DFT results

formula	symmetry	system	method	remark	result	experiment
InGaAl2N4	P-42m, tetragonal	-	GW (G₀W₀@PBE)	-	calculated band gap 3.07 eV	-
MgAl	R-3m	-	DFT (PBEsol)	-	lattice parameter along the a axis 3.040 angstrom; unit-cell parameter c 14.36 angstrom; density 2.224 g/cc; average nearest-neighbor distance 2.968 angstrom	-
Ba3ZrTi2O9	Cmmm	+1.6% uniaxial strain along [100], other dimensions held	DFT (PBE)	-	average nearest-neighbor distance 2.186 angstrom; shortest O–neighbor distance in the first coordination shell 1.991 angstrom; longest center-to-vertex distance in the O coordination polyhedron 2.142 angstrom	-
GeScBiTe<sub>4</sub>	Cccm	-	DFT-LDA	doubtful: it includes the strain energy of another functional's geometry	E<sub>form</sub> -0.40 eV per atom	-
LiPtO<sub>6</sub>Cl	P312	-	HSE06 hybrid DFT	-	calculated band gap 2.53 eV	-
GaAlNSb	P3m1	-	DFT-LDA	-	volume 17.7 A^3/atom	-
CdS	P-6m2	-	PBE+D3(BJ)	-	total energy per atom referenced to the wurtzite (B4) structure 268.4 meV per atom	-
Cs<sub>6</sub>CoZnCl<sub>10</sub>	I-42m	-	PET-OMat-S (machine-learned potential)	-	E<sub>form</sub> -1.83 eV per atom	-
MgCdZn<sub>2</sub>O<sub>4</sub>	P3m1	-	MACE-MPA-0 (machine-learned potential)	-	lowest zone-center optical phonon frequency (negative if imaginary) 26.87 cm-1	-
MgZnO<sub>2</sub>	P3m1	+1.5% biaxial strain in the (0001) plane, other dimensions held	MACE-MPA-0 (machine-learned potential)	without LO-TO splitting	highest Γ-point phonon frequency 484 cm-1	-
fluorite-type SnO<sub>2</sub>	-	-	DFT (PBEsol)	-	volume 10.9 A^3/atom	SnO2 (P42/mnm): volume = 11.92 Å³/atom (diffraction)
SrCaHf2O6	P4/mmm	-	PBE0@PBE	-	calculated minimum vertical band gap 6.361 eV	-
TiWC	P3m1	-	r2SCAN+rVV10	-	N(E) within ~0.2 eV of E<sub>F</sub> 0.238 states/eV per atom; Fermi velocity averaged over the Fermi surface 2.364 10⁵ m/s	-
ReMoO<sub>6</sub>	-	isolated sheet	DFT (PBEsol)	doubtful	N(E) within ~0.2 eV of E<sub>F</sub> 0.195 states/eV per atom	-
In<sub>2</sub>GeSiO<sub>7</sub>	Cm	+2% biaxial strain in the (001) plane	DFT (PBEsol)	-	calculated minimum vertical band gap 2.342 eV	-
TlNaTiF<sub>6</sub>	F-43m	on the lattice of KNaTiF6	r2SCANh	-	calculated band gap 4.63 eV	-
TiN	-	+2% uniaxial strain along [001]	PET-OMat-S (machine-learned potential)	-	volume 9.7 A^3/atom	unstrained TiN (Fm-3m): volume = 9.49 Å³/atom (diffraction)
1T-TiSe<sub>2</sub>	P-3m1	at 4 GPa	GFN1-xTB (tight binding)	doubtful: it relaxed to a cell whose proportions differ from the given one's by over 8%	N(E) within ~0.2 eV of E<sub>F</sub> 0.725 states/eV per atom; Fermi velocity averaged over the Fermi surface 1.052 10⁵ m/s	-
Pb<sub>2</sub>TiNbO<sub>6</sub>	P4/mmm	-4.5% uniaxial strain along [110]	DFT (PBEsol)	-	strain averaged over the two transverse directions 1.600 %	-
FeSb	P6<sub>3</sub>/mmc	-	DFT (PBE)	not the ground state	magnetic moment per atom 0.63 μB per atom	-
Hf<sub>3</sub>TiO<sub>8</sub>	I-42m	-	rSCAN	-	calculated band gap 3.81 eV	-
Mn<sub>2</sub>Fe<sub>5</sub>Ni	Amm2	-	PET-OMat-S (machine-learned potential)	without LO-TO splitting	highest Γ-point phonon frequency 304 cm-1	-
PtInGa	F-43m	-	DFT (PBEsol)	-	K<sub>0</sub> 115 GPa	-
OsSb<sub>2</sub>	Pnnm	+1% uniaxial strain along [100]	DFT (PBEsol)	-	strain energy E<sub>s</sub> 1.399 meV per atom; uniaxial tensile stress (negative in compression) 2.113 GPa	-